Calculated properties

* AgBi2O2I3 in P4/nmm, gap: HSE06, wavelength: 589, thickness: 500: r²SCAN+rVV10 with independent particles and HSE06's gap polarization anisotropy of the absorption onset 0.46 eV, α(589 nm) 0.26 per μm, photovoltaic efficiency limit for an absorber thickness of 500 nm 8.9 %, electronic contribution to the relative permittivity at the independent-particle level 6.66
* cesium orthovanadate in P213, spin-unpolarized: r²SCAN+U theoretical minimum direct energy gap 4.41 eV
* TaCoB in P-62m: DFT-PBE average volume per atom 11.0 Å3/atom
* rhenium pentafluoride in I4/m: r²SCAN+rVV10 mass per unit volume 6.02 g cm⁻³, atomisation energy per atom 4.37 eV/atom
* cubic Laves phase ScCo2: DFT-PBE average volume per atom 13.7 Å3/atom [experiment: volume = 13.63 Å³/atom (diffraction)]
* PbPtF6 in R-3: DFT (r2SCAN) net magnetization 0.00 μ_B/atom
* Nb4Co5Sb5 in I-4: hybrid DFT (HSE06) theoretical minimum direct energy gap 1.80 eV
* Eu2TeCl2 in P-3m1: r²SCAN+rVV10 net magnetization 2.80 μ_B/atom